First-principles data

Compound & Symmetry & Case & experimental value & Theory & Remark & Result \\
\hline
ZrTaSnS6 & Cm & (001) in-plane biaxial strain of +0.5% & - & r2SCAN+D3(BJ) & - & mean atomic volume 22.1 A^3/atom \\
C12H4P2Se2 & P-1 & - & - & rVV10 & - & mean atomic volume 14.3 A^3/atom \\
CoNi2PdGe4 & Pm & - & - & GGA-PBEsol & - & DOS within ~0.2 eV of E_F 0.330 states/eV per atom \\
Ta3W2Nb & Cmmm & - & - & GGA-PBEsol & - & mean atomic volume 16.9 A^3/atom \\
Ga2Al2N3Sb & R3m & - & - & PET-MAD-S 1.6 (machine-learned potential) & - & mean atomic volume 14.8 A^3/atom \\
MgMnCu2N & P4/mmm & - & - & PBEsol+DMFT & - & maximum long-time d-shell magnetic moment in the paramagnetic phase 2.797 μB; largest equal-time local magnetic moment of any d shell 3.077 μB \\
Mn2O3 & R-3 & -3% biaxial strain in the (0001) plane & unstrained Mn2O3 (R-3): volume 9.87 Å³/atom (diffraction) & r²SCAN & - & mean atomic volume 9.6 A^3/atom \\
C6HI2N3O6 & C2 & - & - & SevenNet-0+D3(BJ) (machine-learned potential) & - & formation enthalpy -0.08 eV/atom \\
Ca2Pd4As3Sb & P-4m2 & - & - & r²SCAN & - & DOS within ~0.2 eV of E_F 0.467 states/eV per atom \\
CuInBr4 & C2/m & - & - & PET-MAD-S 1.6+D3(BJ) (machine-learned potential) & - & mean atomic volume 26.4 A^3/atom \\
Ca2ScRuO6 & C2/m & - & - & GGA-PBEsol & - & formation enthalpy -2.58 eV/atom \\
SrRh2SiGe & I4mm & - & - & GGA-PBEsol & - & formation enthalpy -0.89 eV/atom \\
TaCoNiGa & F-43m & - & - & LDA & - & DOS within ~0.2 eV of E_F 0.954 states/eV per atom; average Fermi velocity 2.185 10⁵ m/s \\
InB2NSb2 & P3m1 & keeping the GaB2NSb2 lattice & - & HSE & - & DOS within ~0.2 eV of E_F 0.044 states/eV per atom; shear modulus (VRH average) 71.16 GPa; Hill Young's modulus E_H 184.5 GPa; C11 272.2 GPa; C12 96.71 GPa; C13 75.18 GPa \\
SnSiTe3 & P-31m & - & - & rev-vdW-DF2 & - & DOS within ~0.2 eV of E_F 0.417 states/eV per atom \\
CH4N2Se & P-421m & (001) in-plane biaxial strain of +2% & - & rVV10 & doubtful & m_h* (harmonic average over directions) 2.187 m_0 \\
Ag2TeCl6 & R-3 & (11-20) in-plane biaxial strain of -0.5% & - & vdW-DF-C09 & - & computed band-gap energy 2.38 eV \\
Sn7Ge6Si & R3m & - & - & N12 & doubtful: it includes the strain energy of another functional's geometry & formation enthalpy 0.07 eV/atom \\
MgLaAlO4 & Aem2 & - & - & GGA-PBEsol & - & formation enthalpy -2.97 eV/atom \\
Föppl-structure lithium peroxide & - & - & - & r²SCAN & - & electron effective mass m* 0.93 m_0 \\
manganese ditelluride & P-3m1 & - & MnTe2 (pyrite, Pa-3): ordered moment 5 μB (for Mn) & LDA & - & DOS within ~0.2 eV of E_F 0.690 states/eV per atom; average Fermi velocity 3.836 10⁵ m/s; DOS spin polarization near E_F 4.55 %; maximum local spin moment 3.193 μB \\
Ti2Al2C3 & C2/m & applied [001]–[010] shear of +2.25% & - & WC & - & DOS within ~0.2 eV of E_F 0.394 states/eV per atom \\
Au5Pt & P-62m & - & - & PET-OMat-S (machine-learned potential) & - & mean atomic volume 17.5 A^3/atom \\
RbCoGaF6 & P-31c & - & - & GGA-PBEsol & - & mean atomic volume 16.2 A^3/atom \\